| Compound | Space group | Case | Theory | Atomic volume [Å^3/atom] | experiment |
|---|---|---|---|---|---|
| Cu2ZnSnS4 | I-4 | at 4 GPa | DFT-r2SCAN | 18.9 | Cu2ZnSnS4 (I-4) at ambient pressure: volume 20.02 Å³/atom (293 K, diffraction) |